Simulation summary

Within r2SCAN, with a whole hole, ZrSBr (space group #59) is found to have a S K-edge XANES first-peak cross section (full core hole) of 0.129 Mb, a position of the lowest-energy peak in the sulfur K-edge X-ray absorption spectrum calculated with a full 1s core hole of 2473.0 eV, a position of the first maximum in the first derivative of the full-core-hole S K-edge XAS spectrum of 2470.2 eV and a S K-edge XANES main peak position with a full core hole of 2478.4 eV.
Bi3ScS6 (space group #148) was studied in HSE06, where its electron mobility μe in the channel direction equals 8.2 cm² V⁻¹ s⁻¹ and its polar optical phonon scattering rate of channel electrons equals 131.5 per ps.
Within HSE06, Sr6N3ClF2 (space group P-3m1) is found to have a calculated electronic band gap of 2.6 eV.
Within r2SCAN, YZrN (space group P-6m2) is found to have a density ρ of 5.94 g/cc, an energy relative to the most stable decomposition products of 156 meV per atom, an energy of cohesion of 6.06 eV per atom and a DOS at EF of 0.31 per eV per atom.
Within PBEsol, InTa3N4 (space group Pm-3m) (wavelength: 633, thickness: 10) is found to have an average C_abs/V of a small sphere in water (λ = 400–700 nm) of 36.8 μm² per μm³, an average C_abs/V of a small sphere in water (λ = 700–1350 nm) of 1.03 μm² per μm³ and a mean imaginary relative permittivity ε″ due to interband transitions in the 800–2500 nm range of 44.6.
Cu2AlBS4 (space group I-4) was studied in HSE06, where its magnetization M equals 0.0 Bohr magnetons per atom.
In experiments on CdTiO3 (Pnma), the band gap is 2.8 eV (powder, diffuse reflectance). ferroelectric perovskite CdTiO3 (space group #33) was studied in HSE06, where its calculated electronic band gap equals 4.0 eV.
ScV2O4 (space group #141) was studied in r2SCAN+U, where its highest magnetic moment on any atom equals 1.85 μ_B, its saturation magnetization equals 0.00 T, its absolute spin polarisation at the Fermi level equals 0.00 % and its energy by which FM order is favored over the best competing order equals -87 meV per magnetic atom.
Within AMSET without the carriers' screening of phonons (r2SCAN's bands fitted to HSE06's, with spin-orbit coupling), MgZnTeSe (space group P3m1) (temperature: 900, bands: hse06, carriers: electrons, doping: 19) is found to have an electron mobility at 900 K (AMSET) of 62 cm² V⁻¹ s⁻¹, an AMSET-calculated n-type mobility at 900 K along the axis with the second-highest mobility of 57 cm² V⁻¹ s⁻¹, a relative contribution of polar optical phonons to electron scattering in the pure crystal at 900 K of 95 %, a polar optical phonon scattering rate of electrons in the pure crystal at 900 K of 134.3 per ps, a μe (n = 10¹⁹ cm⁻³, 900 K, AMSET) of 51 cm² V⁻¹ s⁻¹ and an electrical conductivity at an electron concentration of 10¹⁹ cm⁻³ and 900 K (AMSET) of 82 S/cm.
V2PdN (space group #194) was studied in r2SCAN, where its minimum over directions of the phonon-limited resistivity ρ at 300 K (r2SCAN, with SOC correction if any) equals 20.18 μΩ·cm.
ZrPd2 (space group #139) (gap: HSE06, wavelength: 365, period: 100, width: 30, height: 100) was studied in Meep, on r2SCAN, where its WGP extinction ratio at 365 nm equals 29.7 dB and its TM transmittance of the wire-grid polarizer at 365 nm equals 72 %.
ZnAl2O4 spinel (space group Fd-3m) was studied in r2SCAN, where its largest principal value of the r2SCAN BTE lattice thermal conductivity tensor at 300 K equals 29.16 W/m-K.
Cr5Ga (space group Cmmm) was studied in r2SCAN, where its G-modulus equals 114 GPa and its Young's modulus equals 255 GPa.
V6O11 (space group #2) (gap: HSE06, wavelength: 193, period: 100, width: 30, height: 250) was studied in Meep, on r2SCAN+rVV10 (remark: a lower bound), where its WGP extinction ratio at 193 nm equals 60.9 dB.
Within r2SCAN, defect chalcopyrite ZnAl2Se4 is found to have a G-modulus of 28 GPa and a Young's modulus of 69 GPa.
Within G₀W₀@r2SCAN, Co4ZnSi3 (space group R3) is found to have an excited-electron lifetime at 2 eV from one-shot GW of 6.6 fs, a G0W0 electron inelastic mean free path at 2 eV of 2.2 nm, a G0W0 electron inelastic mean free path at 5 eV of 1.9 nm, a τh at 2 eV (G₀W₀) of 3.7 fs and an inelastic scattering length of holes at 2 eV in the G0W0 approximation of 0.4 nm.
Experimentally, CdTe (F-43m) has a band gap of 1.4 eV (298 K, direct). Within HSE06, CdTe (space group #186) is found to have a calculated electronic band gap of 1.5 eV.
Ca2Ta2O7 (space group #12) was studied in r2SCAN, where its density ρ equals 5.22 g/cc, its energy relative to the most stable decomposition products equals 58 meV per atom and its energy of cohesion equals 6.90 eV per atom.
Ta2MnFe3 (space group P63/mmc) was studied in r2SCAN, where its bulk modulus B equals 182 GPa.
NiNbO4 (space group #109) was studied in r2SCAN, where its magnetization M equals 0.2 Bohr magnetons per atom.
Within r2SCAN, LiMg3Ga3 (space group #63) is found to have a bulk modulus B of 48 GPa.
Within strained cells' stresses (r2SCAN), PtGeTe (space group P213) is found to have an AMSET input longitudinal modulus of 220 GPa.
The (001) surface of Zr4Ga5 (space group #139) was studied in r2SCAN, where its work function φ equals 3.8 eV.
Within r2SCAN, sodalite-type Sr4Al6O12Se is found to have a calculated electronic band gap of 3.5 eV.
Ag2CdZn3Ga2Se8 (space group P1) was studied in HSE06, where its calculated electronic band gap equals 1.8 eV.
Within r2SCAN+rVV10, with independent particles, Co3Te8 (space group #148) is found to have an extinction coefficient k of the film at 365 nm of 3.30 and a n_film(365 nm) of 2.80.
When FeCl2 (R-3m) is measured, the cohesive energy is 3.47 eV per atom (heats of formation). When FeCl2 (lawrencite, R-3m) is measured, the density is 3.16 g/cm³ (specific gravity). CdI2-type FeCl2 was studied in r2SCAN+rVV10, where its density ρ equals 3.33 g/cc, its energy relative to the most stable decomposition products equals -97 meV per atom and its energy of cohesion equals 3.67 eV per atom.
Within r2SCAN, MgTaRu2 (space group Fm-3m) is found to have a formation energy of -0.4 eV per atom.
ordered Mg0.2Hg0.8Te (space group #119) was studied in r2SCAN+rVV10, where its formation energy equals -0.3 eV per atom.
Within phonons at Γ and the response to a field (r2SCAN+rVV10), ordered InAs0.5P0.5 (space group #115) is found to have a static dielectric constant εs (AMSET input) of 13.9 and an effective polar phonon frequency in energy units of 35 meV.
Within r2SCAN, the (110) surface of Y3Co2Ge7 (space group Cmmm) (no spin) is found to have a work function φ of 4.2 eV.
As measured, Fe2SiO4 (Fd-3m) has a Grüneisen parameter of 1.29 (spinel, thermodynamic gamma from measured heat capacity, calorimetry). As measured, Fe2SiO4 (fayalite, Pnma) has a linear thermal expansion coefficient of 10.2 10⁻⁶/K (293 to 1073 K). gamma-Fe2SiO4 (space group #227) was studied in r2SCAN+U, quasi-harmonic to first order, where its average linear thermal expansion coefficient at 300 K (r2SCAN+U) equals 6.5 ppm/°C, its mean αL (r²SCAN+U, 300–1000 K) equals 7.9 ppm/°C, its average Grüneisen parameter at 300 K (r2SCAN+U) equals 1.28 and its thermal pressure coefficient (∂P/∂T)_V at 300 K (r2SCAN+U) equals 3.80 MPa/K.